Calculated properties

Crystal; Space group; Case; Functional; Remark; Highest zone-center phonon [cm⁻¹]; measured
B1 tantalum carbide; -; pressure: 5 GPa; PET-OMAD-S (machine-learned potential); without LO-TO splitting; 580; -
W2Ta; P-3m1; -; DFT-PBEsol; without LO-TO splitting; 193; -
TaNbCN; Pmm2; -; DFT-PBEsol; without LO-TO splitting; 621; -
BaCu2O2; I4/mmm; -; DFT-PBEsol; without LO-TO splitting; 392; -
TaMo2; I4/mmm; -; EAM (force field); without LO-TO splitting; 226; -
chalcopyrite magnesium germanium arsenide; -; -; PET-OMAD-S (machine-learned potential); without LO-TO splitting; 286; -
Ge5Si; P3m1; -; DFT-PBEsol; without LO-TO splitting; 392; -
rock-salt NaBr; Fm-3m; -; DFT-PBEsol; without LO-TO splitting; 137; NaBr (Fm-3m): highest zone-centre phonon = 135 cm⁻¹ (film, far-infrared transmission)
LiCu2Al; Fm-3m; -; DFT-PBEsol; without LO-TO splitting; 438; -
LiNbO3-type lithium osmate; R3c; -; DFT-PBEsol; without LO-TO splitting; 703; -
CdCl2-type cadmium bromide; -; +1.2% (0001) biaxial strain; rev-vdW-DF2; without LO-TO splitting; 154; -
rock-salt magnesium sulfide; Fm-3m; -; DFT-PBEsol; without LO-TO splitting; 244; highest zone-centre phonon = 240 cm⁻¹ (infrared spectroscopy)